At the PET-OMAD-S+D3(BJ) (machine-learned potential) level, InGaS2 (R3m) shows a V/N of 22.4 Å^3/atom. According to PBE, Al4PAs3 (Cm) has a V/N of 22.8 Å^3/atom. At the LDA level, the rutile MgF2 (001) surface (P42/mnm) (thickness t = 6.2 Å) shows a calculated minimum direct energy gap of 6.028 eV. When bulk MgF2 (P42/mnm) is measured, the band gap is 12.0 eV. At the PBEsol level, the Ba2RbPCl2 (11-20) surface (P-6m2) (thickness t = 4.5 Å) shows a calculated minimum direct energy gap of 1.184 eV. At the PBEsol level, O substituting for N (next to 3 Hf and 3 Zr) in HfZrTiN3 (P3m1) (1 in 12) (remark: doubtful: it includes the strain energy of another functional's geometry) shows an energy of substitution of -1.06 eV. According to PBEsol, the In3As2Sb (11-20) surface (P3m1) (thickness t = 6.6 Å) has an electron affinity of 4.53 eV. According to r²SCAN, MoNbW4C6 (Cm) has a heat of formation of -0.22 eV atom⁻¹. At the PBE level, a neutral Co-on-Al antisite (CoAl) in AlCo2O4 (Imma) (28 atoms per supercell, pure elements as reference) shows an E_form of 4.62 eV. At the PBEsol level, the NiPt2Fe (110) surface (Pmmm) (thickness t = 4.3 Å) shows a density of electronic states g(E) within roughly 0.2 eV on either side of the Fermi level of 1.212 states/eV per atom, a spin polarization near the Fermi level of -40.87 % and a highest spin moment of any atom of 3.142 Bohr magnetons. At the r2SCAN+D3(BJ) level, a sheet of TiSn2S6 (C2/m) (2 layers) shows an ionization energy of 6.73 eV. According to PBEsol, P substituting for S (next to 1 Nb and 2 W) in a sheet of NbWS4 (6.25% P) (remark: doubtful) has a WF of 5.89 eV. According to SevenNet-0 (machine-learned potential), Ga3InAsPSb2 (Cm) has a Hill shear modulus of 17.99 GPa, a Hill Young's modulus E_H of 47.62 GPa, a max. Γ phonon freq. (computed cell) of 289.0 cm⁻¹, an alloy formation enthalpy from the Cm parent compounds InGa3As2Sb2 and InGa3P2Sb2 of 5.481 meV atom⁻¹, a Poisson's ratio (Voigt–Reuss–Hill average) of 0.324 and a Vickers hardness (empirical model) of 2.716 GPa. At the PBEsol level, the Hg2K (100) surface (Imma) (thickness t = 7.6 Å) shows a WF of 3.06 eV. At the PBEsol level, the B1 LiCl (110) surface (thickness t = 3.6 Å) shows an electron affinity of 1.74 eV. According to PBE0@PBE, the LiAgS (100) surface (Cmcm) (thickness t = 4.5 Å) has a calculated band gap of 4.13 eV. At the r²SCAN level, geikielite (TiMgO3) shows a V/N of 10.2 Å^3/atom. In experiments on it, the volume is 10.25 Å³/atom (diffraction). According to PBEsol, YGaSc3N5 (Cm) has a volumetric mass density of 5.194 g/cm3, a mean nearest-neighbour (NN) spacing of 2.158 angstrom, a mean Y–neighbor distance (6 nearest neighbors) of 2.327 angstrom and a mean Ga–neighbor distance (6 nearest neighbors) of 2.262 angstrom. According to PBEsol, a neutral Ta-on-Hf antisite (TaHf) in Ta3Hf2C5 (Immm) (30 atoms per supercell, pure elements as reference) has an E_form of 0.69 eV. At the PBE+D3(BJ) level, Si2GeC (P1) shows a density of electronic states g(E) within roughly 0.4 eV on either side of the Fermi level of 0.081 states/eV per atom. At the r²SCAN level, a (100)-cut slab of LaSbTe (thickness: approx. 9 Å, indexing: ordered cell) shows an ionization energy of 4.48 eV. At the PBEsol level, the (101) surface of RbFe2Bi2 (I4/mmm) (10.5 Å film) shows a mean nearest-neighbour (NN) spacing of 2.717 angstrom, a geometric slab thickness excluding atomic radii of 9.247 angstrom and a closest atom–atom distance of 2.335 angstrom. At the LDA level, a 2D sheet of NbBiS2Se2 (Pm) (3-layer) (remark: doubtful) shows an ionization energy of 5.61 eV. At the PET-OMat-S (machine-learned potential) level, the CuPt-ordered In0.5Ga0.5As (11-20) surface (thickness t = 8.3 Å) shows a surface energy of 0.45 J/m^2. According to PBE, the BiIn (001) surface (P4/nmm) (thickness t = 10.0 Å) (remark: doubtful) has a density of electronic states g(E) within roughly 0.2 eV on either side of the Fermi level of 0.346 states/eV per atom.